Calculated properties

CuBeGaSe3 [I-42d, #122]
functional: r2SCAN+rVV10
energy of formation: -0.66 eV/atom

V3MoO6 [R32, #155], (10-14) surface
functional: r2SCAN meta-GGA
surface energy: 1.41 J/m2

BaPd4Sn2 [I4/mcm, #140], (100) surface
functional: r2SCAN meta-GGA
work function: 2.74 eV

sphalerite-type CdSe
functional: QSGW
least direct gap by QSGW: 2.14 eV
experiment: band gap = 1.7 eV (sphalerite, 300 K, direct)

Ba3Nb2O7 [I4/mmm]
functional: HSE06 hybrid DFT
volume: 14.9 Å³/atom

MgZnTi2O6 [R3]
functional: r2SCANh
calculated band gap: 4.66 eV

BaZnO2 [P3121, #152]
functional: PBE0
band gap by PBE0: 4.65 eV

SnSe2 [P21/c, #14]
functional: HSE06+D3
calculated band gap: 2.10 eV
experiment: SnSe2 (P-3m1): band gap = 1.2 eV (300 K, optical absorption)

Hf2SiN [P63/mmc, #194]
functional: r2SCAN meta-GGA
density: 11.23 g/cm³
energy above competing phases: 209 meV/atom
cohesive energy: 6.72 eV/atom
states at Fermi level: 0.33 per eV per atom

SrGe4O9 [P321, #150], (10-10) surface
functional: r2SCAN meta-GGA
surface energy: 1.15 J/m2

ordered Mg0.4Cd0.6Te0.2S0.8 [I-4m2, #119]
functional: HSE06 hybrid DFT
calculated least direct gap: 1.87 eV

Sr4Cu2O7 [Cmmm, #65]
functional: r2SCAN+rVV10
density: 4.64 g/cm³
energy above competing phases: 145 meV/atom
cohesive energy: 4.88 eV/atom

In3Se4 [Fd-3m]
functional: anisotropic Eliashberg theory in r2SCAN
superconducting temperature by anisotropic Eliashberg theory in r2SCAN, with any correction for spin-orbit coupling: 5.0 K

Ba2Zn2Sb3 [C2/m, #12]
functional: r2SCAN+rVV10, at 300 K with vibrations
volume at 300 K with vibrations by r2SCAN: 31.73 Å³ per atom

Sr2Y3Te6 [C2/m, #12], (110) surface
functional: r2SCAN+rVV10
surface energy: 0.59 J/m2

MgGaF5 [C2221, #20]
functional: r2SCAN meta-GGA
volume: 11.0 Å³/atom